First-principles data

According to r²SCAN+D3, 211 MAX phase vanadium aluminium carbide has an elastic constant C33 of 361 GPa, an elastic constant C44 of 166 GPa and an elastic constant C66 of 136 GPa.
According to PBE0, Reuss's bound, as under hydrostatic pressure, Bi2MnTe4 (manganese bismuth telluride) (R-3m) has a bulk modulus of 12 GPa.
At the vdW-DF2 level, Lu2O3 (Ia-3) shows an elastic constant C33 of 217 GPa, an elastic constant C44 of 74.6 GPa and an elastic constant C66 of 74.6 GPa.
In the lab, Li2WO4 (R-3) shows a = 14.361, c = 9.602 Å (phenakite type, single crystal, X-ray diffraction). At the PBEsol level, phenacite-type dilithium tungstate shows a lattice constant a of 14.368 Å and a lattice constant c of 9.579 Å.
According to AM05, A15 Ti3Ir has a formation energy of -0.56 eV per atom.
As measured, BaHgSe2 (Pmc21) has a = 4.358, b = 14.881, c = 7.59 Å (153 K, diffraction, on the paper's own axes). At the r²SCAN+D3 level, BaHgSe2 (Pmc21) shows a lattice constant a of 4.374 Å, a lattice constant b of 14.931 Å and a lattice constant c of 7.622 Å.
According to r2SCAN, Nb3Se5Cl7 (P2_1/m) has a lattice constant a of 8.069 Å, a lattice constant b of 12.709 Å, a lattice constant c of 8.299 Å and a cell angle β of 108.28 degrees.
At the r2SCAN level, CsCl-type TiFe shows a cohesive energy of 4.89 eV per atom.
When Bi3O4Cl (C2/c) is measured, the volume is 18.66 Å³/atom (293 K, diffraction). At the r²SCAN+rVV10 level, Bi3O4Cl (C2/c) shows a volume of 18.5 Å³ per atom.
Experiment gives EuPO4 (P21/c) a bulk modulus of 127 GPa (polycrystal). At the r²SCANh level, EuPO4 (europium orthophosphate) (P2_1/c) shows a bulk modulus of 128 GPa.
At the r²SCAN+D4 level, CdSc2S4 (Fd-3m) shows a formation energy of -1.84 eV per atom.
Measurements on Ta3N5 (orthorhombic Ta3N5, Cmcm) find a highest zone-centre phonon of 910 cm⁻¹ (film, 300 K, Raman spectroscopy). At the revPBE level, Ta3N5 (tritantalum pentanitride) (Cmcm) (remark: without LO-TO splitting) shows a highest zone-center phonon of 855 cm⁻¹.
At the rVV10 level, 9R-barium ruthenium trioxide shows a spin moment of Ru of 0.62 μB.
When B4C (R-3m) is measured, the cohesive energy is 3020 kJ/mol. At the RPA level, B4C (tetraboron carbide) (Cm) (on the r2SCAN structure) shows a cohesive energy of 6.04 eV per atom.
As measured, CuAl2 (I4/mcm) has a formation enthalpy of -9.75 kcal/mol (298 K). According to r2SCAN, θ-CuAl2 (I4/mcm) has a formation energy of -0.16 eV per atom.
At the OFR2 level, CaZn2N2 (calcium zinc nitride) (P-3m1) shows a formation energy of -0.53 eV per atom.
In the lab, Pt (Fm-3m) shows a = 3.92 Å (cubic). At the revPBE+D3 level, Pt (platinum) shows a lattice constant a of 3.906 Å.
At the HSE06 level, MnGeAs2 (manganese germanium diarsenide) (I-42d) shows a computed least direct gap of 1.82 eV.
At the r²SCAN+D4 level, cubic Laves phase HoIr2 shows a formation energy of -0.91 eV per atom.
At the optB88-vdW level, cubic perovskite thallium manganese trichloride shows a bulk modulus of 39 GPa.
Measurements on CaSe (Fm-3m) find a = 5.91 Å (rocksalt). According to vdW-DF3-opt2, B1 calcium monoselenide has a lattice constant a of 5.887 Å.
According to G0W0@r²SCAN, KSbSe2 (P-1) (on the r2SCAN+rVV10 structure) has a computed least direct gap of 2.49 eV.
In experiments on RbBO2 (R-3c), a = 13.157, c = 7.743 Å (293 K). At the PBEsol level, RbBO2 (R-3c) shows a lattice constant a of 13.118 Å.
In experiments on KSb (P21/c), the formation enthalpy is -83 kJ/mol (298 K, thermochemical tables). At the MS2 level, KSb (potassium antimonide) (P2_1/c) shows a formation energy of -0.45 eV per atom.
At the an optimally tuned hybrid with spin-orbit coupling level, alpha-silver orthovanadate (on the r2SCAN structure) shows a computed least direct gap of 3.36 eV.
When Bi2Te3 (R-3m) is measured, a = 4.386 Å (tetradymite type). At the r²SCANh level, alpha-dibismuth tritelluride shows a lattice constant a of 4.400 Å and a lattice constant c of 32.513 Å.
Experimentally, Dy2S3 (Pnma) has a volume of 21.40 Å³/atom (diffraction). According to r²SCAN0, Dy2S3 (dysprosium sesquisulfide) (Pnma) has a volume of 21.3 Å³ per atom.
At the r²SCAN-L level, Ba4Ge3S9Cl2 (P63) shows a formation energy of -1.56 eV per atom.
According to BLYP, Bi2ZnB2O7 (bismuth zinc oxyborate) (Pba2) has a bulk modulus of 78 GPa.
In experiments on UO2 (Fm-3m), the shear modulus is 82.2 GPa (fluorite, ceramic, 300 K, corrected to full density, sound speeds), the Young's modulus is 192.9 GPa (ceramic, 298 K, sample density 10.37 g/cm3), the Poisson's ratio is 0.316 (single crystal, 298 K, Voigt-Reuss-Hill average of ultrasonic single-crystal constants), the C11 is 395 GPa (single crystal, 300 K) and the C12 is 121 GPa (single crystal, 300 K). At the RPBE level, UO2 (Fm-3m) shows an isotropic shear modulus of 80.5 GPa, an isotropic Young's modulus of 211 GPa, an isotropic Poisson's ratio of 0.311, an elastic constant C11 of 355 GPa, an elastic constant C12 of 101 GPa and an elastic constant C13 of 101 GPa.
According to TASK, rhombohedral CsGeCl3 (R3m) (on the r2SCAN+rVV10 structure) has a computed least direct gap of 2.65 eV.
According to QSGW with the vertex, pyrite-type osmium(IV) sulfide (Pa-3) (on the r2SCAN structure) has a computed least direct gap of 1.32 eV.